{"compound": "wurtzite InSb (10-10)", "space_group": "P63mc", "system": "8.0 Å thick layer", "method": "r²SCAN", "ionisation energy [eV]": 4.80, "expt.": "InSb (F-43m): ionisation energy = 4.77 eV (photothreshold)"}
{"compound": "ordered Si0.5Ge0.25Sn0.25 (11-20)", "space_group": "R3m", "system": "4.1-Å-thick slab passivated with hydrogen", "method": "PBE+D3(BJ)", "ionisation energy [eV]": 4.98}
{"compound": "InSbSeTe2", "space_group": "R3m", "system": "sheet, 1 layer", "method": "rev-vdW-DF2", "remark": "doubtful", "ionisation energy [eV]": 5.05}
{"compound": "MnZnCl4", "space_group": "C2/m", "system": "sheet, 1 layer", "method": "rVV10", "ionisation energy [eV]": 6.43}
{"compound": "galena (PbS)", "space_group": "Fm-3m", "system": "(001) surface, 11.8 Å film", "method": "HSE06@PBE", "ionisation energy [eV]": 4.85, "expt.": "PbS (Fm-3m): ionisation energy = 5 eV (photoemission threshold)"}
{"compound": "SrSnSe2 (11-20)", "space_group": "R-3m", "system": "4.4 Å thick layer", "method": "GGA-PBE", "ionisation energy [eV]": 4.46}
{"compound": "ordered PbTe0.5Se0.5 (110)", "space_group": "Pmc21", "system": "16.1 Å thick layer", "method": "LDA", "ionisation energy [eV]": 4.80}
{"compound": "ordered Hg0.5Zn0.5Te (11-20)", "space_group": "R3m", "system": "8.9 Å thick layer", "method": "HSE", "ionisation energy [eV]": 5.53}
{"compound": "SiO2", "system": "thin film exposing the (001) face, ca. 9 Å thick, outermost oxygen exchanged for sulfur", "method": "RPBE+D3", "ionisation energy [eV]": 6.98}
{"compound": "MgLa2TiO6", "space_group": "P21/c", "system": "(010) surface, 5.6 Å film", "method": "GGA-PBE", "ionisation energy [eV]": 5.19}
{"compound": "ordered InP0.75As0.25 (010)", "space_group": "Cm", "system": "8.4 Å thick layer", "method": "HSE06@PBE", "ionisation energy [eV]": 5.67}
{"compound": "Ga3As2Sb", "space_group": "Imm2", "system": "(010) surface, 18.5 Å film", "method": "revPBE", "ionisation energy [eV]": 4.52}
{"compound": "SnO2 (0001)", "space_group": "P3221", "system": "10.6 Å thick layer", "method": "HSE06@PBE", "ionisation energy [eV]": 8.87, "expt.": "SnO2 (P42/mnm): ionisation energy = 8.6 eV"}
{"compound": "ordered GaP0.5Sb0.5 (11-20)", "space_group": "P3m1", "system": "6.2 Å thick layer", "method": "GGA-PBEsol", "ionisation energy [eV]": 4.98}
{"compound": "ordered Ge0.75Si0.25 (10-10)", "space_group": "P63mc", "system": "3.5-Å-thick slab passivated with hydrogen", "method": "r²SCAN", "ionisation energy [eV]": 5.09}
{"compound": "ordered Zr0.5Ti0.5O2 (100)", "space_group": "I-4m2", "system": "3.9 Å thick layer", "method": "GGA-PBE", "ionisation energy [eV]": 7.20}
{"compound": "ordered Ga0.75Al0.25P0.75As0.25 (11-20)", "space_group": "R3m", "system": "5.8 Å thick layer", "method": "GGA-PBEsol", "ionisation energy [eV]": 5.38}
{"compound": "MgO (110)", "system": "9.0 Å thick layer", "method": "LDA", "ionisation energy [eV]": 4.61, "expt.": "MgO (Fm-3m): ionisation energy = 6.7 eV (MIES)"}
{"compound": "ordered Sb2Se0.5Te2.5 (010)", "space_group": "C2/m", "system": "8.5 Å thick layer", "method": "r²SCAN", "ionisation energy [eV]": 4.89}
{"compound": "CdO (100)", "space_group": "P42/mnm", "system": "6.1 Å thick layer", "method": "PBE+D3", "ionisation energy [eV]": 5.30}
{"compound": "Ca2NBr", "space_group": "R-3m", "system": "(11-20) surface, 3.7 Å film", "method": "GGA-PBEsol", "ionisation energy [eV]": 2.98}
{"compound": "GeTe", "system": "(11-20) film, about 13 Å thick, with Sn for the outermost Ge", "method": "rev-vdW-DF2", "ionisation energy [eV]": 4.29}
{"compound": "monoclinic ZrO2 (001)", "system": "7.8 Å thick layer", "method": "GGA-PBEsol", "ionisation energy [eV]": 7.17}
{"compound": "Ga2AlBAs4", "space_group": "P3m1", "system": "(11-20) surface, 3.8 Å film", "method": "r²SCAN", "ionisation energy [eV]": 5.52}
{"compound": "BiSbSeTe2", "space_group": "P2/m", "system": "sheet, 2 layers", "method": "r2SCAN+D3(BJ)", "ionisation energy [eV]": 5.10}
{"compound": "rock-salt RbBr (110)", "space_group": "Fm-3m", "system": "9.9 Å thick layer", "method": "GGA-PBE", "ionisation energy [eV]": 5.48}
{"compound": "CdCl2", "space_group": "R-3m", "system": "two-dimensional structure, 2-layer stack", "method": "LDA", "ionisation energy [eV]": 7.91}
{"compound": "ZrGeO4", "space_group": "Cmmm", "system": "(010) surface, 16.7 Å film", "method": "GGA-PBEsol", "ionisation energy [eV]": 7.16}
{"compound": "MgCd2Cl6", "space_group": "P-31m", "system": "two-dimensional structure, 3-layer stack", "method": "HSE06@PBE", "ionisation energy [eV]": 8.86}
{"compound": "wurtzite CdS (11-20)", "space_group": "P63mc", "system": "4.1 Å thick layer", "method": "GGA-PBEsol", "ionisation energy [eV]": 6.16, "expt.": "CdS (P63mc): ionisation energy = 7.26 eV (photoemission)"}
{"compound": "Y2OTe2 (11-20)", "space_group": "P-6m2", "system": "8.0 Å thick layer", "method": "LDA", "ionisation energy [eV]": 4.49}
{"compound": "ordered InBr0.5I0.5 (010)", "space_group": "Amm2", "system": "9.3 Å thick layer", "method": "GGA-PBEsol", "ionisation energy [eV]": 5.00}